DFT results

Compound, Symmetry, Case, experimental value, Method, Remark, Result
hafnium(III) nitride (HfN), P63/mmc, -, HfN (Fm-3m): volume = 11.53 Å³/atom (diffraction), DFT-PBEsol, -, volume per atom 11.5 Å^3/atom
NbW3Se8, Imm2, -4.5% uniaxial strain along [001], -, GFN1-xTB (tight binding), -, "DOS within ~0.4 eV of E_F 0.326 states/eV per atom; total energy per atom referenced to zero strain 19.07 meV per atom; σ (uniaxial, tension positive) -7.256 GPa"
Fe3O7Sb, R3m, -, -, CHGNet 0.3.0 (machine-learned potential), -, lowest zone-centre optic mode frequency (negative when imaginary) -40.74 cm-1
monoclinic ZrO2, P21/c, +1.5% uniaxial strain along [010], "unstrained ZrO2 (monoclinic, P21/c): smallest direct gap = 5.3 eV (electron energy loss spectroscopy)", DFT-PBEsol, -, calculated smallest valence-to-conduction band gap at the same k-point 3.681 eV
BiO4Y, I41/amd, -, -, DFT-PBEsol, doubtful: it includes the strain energy of another functional's geometry, heat of formation -1.90 eV per atom
CdCu3O4, P3m1, -, -, PET-OMat-S (machine-learned potential), -, shear modulus (VRH average) 8.33 GPa; E_Hill 24.41 GPa; elastic constant C11 132.6 GPa; elastic constant C12 101.8 GPa; elastic constant C13 99.80 GPa; elastic constant C33 190.8 GPa
Bi2Mn2O3Se2, I4/mmm, uniaxial strain ε = +2% along [100], -, DFT-PBE, not the ground state, volume per atom 17.5 Å^3/atom
Cd2SeTe, R3m, -, -, DFT-PBEsol, -, compression modulus 46 GPa